hexagonal ordered W0.5Mo0.5Se2 (P-6m2) by PBE+D3(BJ) -> atomic volume 19.8 Å³ per atom
orthorhombic ZrSi2 (Cmcm) by vdW-DF2 -> atomic volume 18.2 Å³ per atom [measured: volume 16.79 Å³/atom (diffraction)]
tetragonal ordered Ba0.5Sr0.5TiO3 (I4mm), uniaxially strained by +3% along [100] by rigid-ion Morse (force field) (remark: doubtful) -> atomic volume 12.7 Å³ per atom
orthorhombic Ti2ZrNbGe2Si6 (C222), (010)-plane biaxial strain: +1.6% by r²SCAN -> atomic volume 15.6 Å³ per atom
Mn (Fm-3m) by SevenNet-0 (machine-learned potential) -> atomic volume 10.8 Å³ per atom [measured: Mn (I-43m): volume 12.20 Å³/atom (diffraction)]
tetragonal Sr2HfRuO6 (P4/mmm), at 10 GPa by MS2 -> atomic volume 12.3 Å³ per atom
MgSnAl4O8 (C2/m) by SevenNet-l3i5 (machine-learned potential) -> atomic volume 10.8 Å³ per atom
hexagonal WTiSi2 (P-6m2) by GGA-PBE -> atomic volume 15.0 Å³ per atom